Calculated properties

Sr2ZrRuO6 in I4/m, +1% uniaxial strain along [100] by GGA-PBE → net spin moment 0.20 μB/atom
MnFeAuAl in F-43m, on the lattice of MnFeNiAl by revPBE → net spin moment 1.18 μB/atom
Co5Ni2Cu in P3m1 by r²SCAN → net spin moment 1.26 μB/atom
MnI2, freestanding sheet, lattice fixed to that of MgI2 by HSE → net spin moment 1.67 μB/atom
MnPdPtNi9 in P4mm by GGA-PBE → net spin moment 0.77 μB/atom
La2FeGaO6 in R-3 by r²SCAN → net spin moment 0.50 μB/atom
Na4Ag2Fe3O6 in C2/c by PBE+U → net spin moment 0.00 μB/atom
Mn3O4 in Fdd2 by optB88-vdW → net spin moment 0.00 μB/atom; vs experimental value: Mn3O4 (body-centred tetragonal, I41/amd): saturation moment per atom 0.264 μB
NiFe in P4mm, -1% equibiaxial strain in (001) by GGA-PBEsol → net spin moment 1.60 μB/atom; vs experimental value: unstrained NiFe (alloy, Fm-3m): saturation moment per atom 1.64 μB (magnetic induction)
Mg14CuMnO16 in P4/mmm, -2.4% biaxial strain in the (001) plane, other dimensions held by GGA-PBEsol (remark: doubtful) → net spin moment 0.15 μB/atom
body-centered cubic Ni by LDA → net spin moment 0.54 μB/atom; vs experimental value: Ni (bcc, Im-3m): saturation moment per atom 0.52 μB (film under 3.5 nm thick on GaAs(001))
MnCl2 in C2/m, uniaxial [100] strain of +1% by rev-vdW-DF2 → net spin moment 0.00 μB/atom
BaMnAu2 in P4/mmm by GGA-PBE → net spin moment 1.05 μB/atom
NbV2MoO6 in R3 by PW91 (remark: doubtful) → net spin moment 0.29 μB/atom
Hf2TaTiO8 in Pm by HSE → net spin moment 0.08 μB/atom
CoMnCSe in Pmn21 by optB86b-vdW → net spin moment 0.48 μB/atom
CsFe2SiAs in I4mm, ferromagnetic (110) planes stacked antiferromagnetically by SCAN → net spin moment 0.00 μB/atom
Co4Cr4Ge7 in I4/mmm by GGA-PBE → net spin moment 0.73 μB/atom
orthorhombic GdScO3 by WC → net spin moment 1.40 μB/atom
WVSi2 in Pmc21 by GGA-PBEsol → net spin moment 0.17 μB/atom
NaMnW2O8 in P2/c by r²SCAN → net spin moment 0.00 μB/atom
Mn2Fe2PdNi3 in Pmmm, +1.5% strain along the [010] axis, no transverse cell relaxation by GGA-PBE → net spin moment 1.87 μB/atom
TiBiFe2O6 in R3 by LDA → net spin moment 0.02 μB/atom
Ba2NiWO6 in Fm-3m, +4.5% shear strain between [110] and [001] by GGA-PBEsol → net spin moment 0.20 μB/atom